{"compound": "In5N4Sb", "space_group": "I-4", "method": "PET-OMat-S (machine-learned potential)", "remark": "without LO-TO splitting", "highest-frequency Γ mode without LO–TO splitting [cm⁻¹]": 490}
{"compound": "LiGaSeS", "space_group": "I212121", "method": "DFT-PBEsol", "remark": "without LO-TO splitting", "highest-frequency Γ mode without LO–TO splitting [cm⁻¹]": 372}
{"compound": "ScCoIr2B2", "space_group": "Cccm", "system": "(010) plane strained biaxially by +1%", "method": "DFT-PBEsol", "remark": "without LO-TO splitting", "highest-frequency Γ mode without LO–TO splitting [cm⁻¹]": 797}
{"compound": "ScGa2AlN4", "space_group": "Cmmm", "system": "(010) plane strained biaxially by +1%", "method": "PET-MAD-S 1.6 (machine-learned potential)", "remark": "without LO-TO splitting", "highest-frequency Γ mode without LO–TO splitting [cm⁻¹]": 715}
{"compound": "Ni3Si", "space_group": "Fm-3m", "method": "MACE-MPA-0 (machine-learned potential)", "remark": "without LO-TO splitting", "highest-frequency Γ mode without LO–TO splitting [cm⁻¹]": 283}
{"compound": "La6As3P", "space_group": "Cm", "system": "+1.5% strain along [100], no Poisson relaxation", "method": "DFT-r2SCAN", "remark": "without LO-TO splitting", "highest-frequency Γ mode without LO–TO splitting [cm⁻¹]": 244}
{"compound": "ScNbO4", "space_group": "C2/m", "method": "MACE-MPA-0 (machine-learned potential)", "remark": "without LO-TO splitting", "highest-frequency Γ mode without LO–TO splitting [cm⁻¹]": 839}
{"compound": "NbV5", "space_group": "P-3m1", "method": "DFT-PBEsol", "remark": "without LO-TO splitting", "highest-frequency Γ mode without LO–TO splitting [cm⁻¹]": 271}
{"compound": "2H-MoTe2", "space_group": "P6_3/mmc", "system": "P = 3 GPa", "measured": "MoTe2 (P63/mmc) at ambient pressure: highest zone-centre phonon 290 cm⁻¹ (micro-Raman)", "method": "r2SCAN+rVV10", "remark": "without LO-TO splitting", "highest-frequency Γ mode without LO–TO splitting [cm⁻¹]": 299}
{"compound": "FeNiCu2", "space_group": "I-4m2", "method": "DFT-PBEsol", "remark": "without LO-TO splitting", "highest-frequency Γ mode without LO–TO splitting [cm⁻¹]": 279}
{"compound": "TiSe2", "space_group": "Pbcn", "system": "-2.4% biaxial strain in (001), no Poisson relaxation", "method": "DFT-PBEsol", "remark": "without LO-TO splitting", "highest-frequency Γ mode without LO–TO splitting [cm⁻¹]": 335}
{"compound": "AlGa3S4F4", "space_group": "P3m1", "method": "PET-MAD-S 1.6+D3(BJ) (machine-learned potential)", "remark": "without LO-TO splitting", "highest-frequency Γ mode without LO–TO splitting [cm⁻¹]": 820}